mBEEF predicts that CoKSe2 [R3m, rhombohedral] has a ΔHf of -0.7 eV per atom.

GGA-PBEsol gives Bi4O4SeTe [Cmmm, orthorhombic] an isotropic aggregate VS of 1.957 km s⁻¹ and an elastic Debye temperature θD of 243.6 K.

PET-OMAD-S (machine-learned potential) gives WC-type SZr (+1% equibiaxial strain in (10-10)) an average volume per atom of 17 Å³ per atom. In the lab, unstrained SZr (P4/nmm) shows a volume of 19.88 Å³/atom (diffraction).

DFT-LDA gives CoRu3 [C2/m] an electronic density of states near the Fermi level (within about 0.2 eV) of 1.160 states/eV per atom and a ⟨vF⟩ of 4.371 10⁵ m/s.

r2SCAN meta-GGA predicts that CdK2S4Sn [I-42m, tetragonal] (+1% equibiaxial strain in (110)) (remark: without LO-TO splitting) has a highest optical phonon frequency at Γ of 352 cm^-1.

optPBE-vdW gives BiScSeTe2 [R-3m, rhombohedral] a ΔHf of -0.8 eV per atom.

HSE06 hybrid DFT gives HfPdTi [P4/nmm, tetragonal] an average volume per atom of 18 Å³ per atom.

HSE06 hybrid DFT predicts that Ti4Al3 [P6/mmm] has an electronic density of states near the Fermi level (within about 0.2 eV) of 0.388 states/eV per atom, a GH of 105.6 GPa, an isotropic Young's modulus in the Voigt–Reuss–Hill (VRH) scheme of 247.0 GPa, a c11 of 280.8 GPa, a c12 of 43.49 GPa and a c13 of 61.91 GPa.